{"formula": "CaPb4S5", "sg": "I4/m, #87", "xc": "DFT (r2SCAN)", "direction-averaged hole mass m_h (harmonic mean) [m₀]": 0.362}
{"formula": "CuAl2-type In2Cu", "sg": "I4/mcm", "xc": "DFT (r2SCAN)", "average DOS within approximately ±0.2 eV of the Fermi level [states/eV per atom]": 0.356}
{"formula": "As2Rh3", "sg": "P-3m1, #164", "xc": "DFT (r2SCAN)", "average DOS within approximately ±0.2 eV of the Fermi level [states/eV per atom]": 1.029}
{"formula": "bcc Ta", "case": "uniaxial [111] strain of +1.2%", "experiment": "unstrained Ta (Im-3m): resistivity = 13.5 μΩ cm (bulk), electron–phonon coupling constant = 0.65 (empirical value); unstrained Ta (bcc, Im-3m): resistivity = 12.4 μΩ cm (293 K)", "xc": "DFT (r2SCAN)", "300 K lattice-scattering resistivity in the basal plane [uOhm cm]": 14.80, "ρ_c (phonon-limited, 300 K) [uOhm cm]": 14.74, "λ_e-ph": 1.036, "electron MFP at room temperature [nm]": 3.279}
{"formula": "AgLaPb", "sg": "P6_3mc, #186", "xc": "hybrid DFT (HSE06)", "minimum optical phonon frequency ω_min at the Γ point (imaginary modes negative) [cm-1]": 65.62}
{"formula": "YCu4Zn2", "sg": "I4/mmm", "case": "+1.5% biaxial strain in the (001) plane", "xc": "SevenNet-0 (machine-learned potential)", "minimum optical phonon frequency ω_min at the Γ point (imaginary modes negative) [cm-1]": 85.64}
{"formula": "Nb", "sg": "Fddd, #70", "experiment": "Nb (Im-3m): volume = 18.07 Å³/atom (diffraction)", "xc": "PET-OMAD-S (machine-learned potential)", "cell volume per atom [Å^3/atom]": 18}
{"formula": "CuHfNbTi", "sg": "P4mm, #99", "case": "in the HfTiNbAu lattice", "xc": "DFT (PBEsol)", "300 K lattice-scattering resistivity in the basal plane [uOhm cm]": 43.58, "ρ_c (phonon-limited, 300 K) [uOhm cm]": 60.45, "λ_e-ph": 0.980, "electron MFP at room temperature [nm]": 1.928}
{"formula": "BaBiMg2Sb", "sg": "Cm, #8", "xc": "r2SCAN+D3(BJ)", "one-third of the trace of the high-frequency dielectric tensor": 9.572, "directionally averaged long-wavelength refractive index": 3.094}
{"formula": "C2Nb3Si2V", "sg": "P3m1, #156", "xc": "DFT (r2SCAN)", "average DOS within approximately ±0.2 eV of the Fermi level [states/eV per atom]": 0.357}
{"formula": "MgScAu2Si2", "sg": "P-6m2", "xc": "DFT (r2SCAN)", "remark": "without LO-TO splitting", "highest optical phonon frequency at Γ [cm-1]": 337}
{"formula": "AlAs3Ga3P", "sg": "R3m, #160", "xc": "hybrid DFT (HSE06)", "formation energy from the elements [eV per atom]": -0.5}